DFT results

RbAuSe in Cmcm | PET-OMAD-S+D3(BJ) (machine-learned potential) | cell volume per atom 28.6 Å^3/atom [lab value: volume = 31.76 Å³/atom (diffraction)]
γ-molybdenum monocarbide | DFT (r2SCAN) | cell volume per atom 10.4 Å^3/atom
PdCo2RhO6 in R3, R3 chemical order, 25% hetero-pairs | CHGNet 0.3.0 (machine-learned potential) | cell volume per atom 10.7 Å^3/atom
Ni3Cu4 in R3m | DFT (r2SCAN) (remark: doubtful) | cell volume per atom 11.0 Å^3/atom
scheelite-type SrMoO4 in I41/a, at 16 GPa | DFT (PBEsol) | cell volume per atom 12.3 Å^3/atom [lab value: SrMoO4 (I41/a) at ambient pressure: volume = 14.71 Å³/atom (diffraction)]
FePd2 in Pnma | DFT (PBEsol) | cell volume per atom 13.8 Å^3/atom
FeNbF6 in Fm-3m, external pressure of 3 GPa | DFT (PBEsol) | cell volume per atom 15.5 Å^3/atom [lab value: FeNbF6 (R-3) at ambient pressure: volume = 14.92 Å³/atom (diffraction)]
C14H20CuF12N2O2 in P2/c | r2SCAN+D3(BJ) | cell volume per atom 9.5 Å^3/atom [lab value: volume = 10.31 Å³/atom (295 K, diffraction)]